Task: estimate the PET-MAD-S 1.6 (machine-learned potential) result for Al1 In1 N2 (space group R3m) ((0001) plane strained biaxially by -0.5%).
Answer: average volume per atom 12.8 Å³ per atom

Task: estimate the MACE-MPA-0+D3(BJ) (machine-learned potential) result for In1 N2 Sc1 (space group R3m) ((0001) plane strained biaxially by +1.6%).
Answer: average volume per atom 15.3 Å³ per atom

Q: What does DFT (PBE) give for rock-salt calcium sulphide (space group Fm-3m) (at 2 gigapascals)?
A: The average volume per atom is 22.5 Å³ per atom.
In the lab, CaS (Fm-3m) at ambient pressure shows a volume of 23.03 Å³/atom (diffraction).

Task: estimate the r2SCAN meta-GGA result for B3 aluminium phosphide (ε_[111] = -1%, uniaxial).
Answer: average volume per atom 20.4 Å³ per atom

Q: What does DFT (PBE) give for RuIrAgCu (space group P3m1)?
A: The average volume per atom is 14.6 Å³ per atom.

Task: estimate the DFT (PBEsol) result for delafossite copper(I) aluminate (space group R-3m).
Answer: average volume per atom 9.9 Å³ per atom
As measured, it has a volume of 10.04 Å³/atom (diffraction).

Q: What does r2SCAN meta-GGA give for L12 LaPd3 (space group Pm-3m)?
A: The average volume per atom is 18.5 Å³ per atom.
Experiment gives it a volume of 18.85 Å³/atom (diffraction).

Task: estimate the r2SCAN meta-GGA result for CsCl-type ruthenium aluminide.
Answer: average volume per atom 13.3 Å³ per atom
When it is measured, the volume is 13.39 Å³/atom (diffraction).

Q: What does PBEsol+D3 give for aurous sulfide (space group Pn-3m)?
A: The average volume per atom is 23.5 Å³ per atom.
As measured, it has a volume of 21.09 Å³/atom (diffraction).

Q: What does PET-MAD-S 1.6 (machine-learned potential) give for B2 ScAg (at 5 gigapascals)?
A: The average volume per atom is 18.9 Å³ per atom.
Experimentally, ScAg (Pm-3m) at ambient pressure has a volume of 19.86 Å³/atom (diffraction).

Task: estimate the Vashishta (force field) result for indium(III) phosphide (at 3 gigapascals).
Answer: average volume per atom 24.3 Å³ per atom
Measurements on InP (F-43m) at ambient pressure find a volume of 25.27 Å³/atom (diffraction).

Task: estimate the revPBE result for half-Heusler hafnium nickel tin ((001) plane strained biaxially by +1.2%).
Answer: average volume per atom 19.8 Å³ per atom
Measurements on unstrained HfNiSn (F-43m) find a volume of 18.76 Å³/atom (diffraction).

Task: estimate the DFT (PBEsol) result for thallium metal (space group P63/mmc).
Answer: average volume per atom 28.5 Å³ per atom
In the lab, it shows a volume of 28.04 Å³/atom (5 K, diffraction).

Task: estimate the PET-OMAD-S (machine-learned potential) result for C2 Si1 Ti1 (space group P-4m2).
Answer: average volume per atom 11.7 Å³ per atom

Task: estimate the MACE-MPA-0 (machine-learned potential) result for Ni3PdIn2 (space group P-6m2).
Answer: average volume per atom 16.7 Å³ per atom

Task: estimate the DFT (PBEsol) result for CsCl-type MgLa.
Answer: average volume per atom 29.9 Å³ per atom
Measurements on it find a volume of 31.17 Å³/atom (diffraction).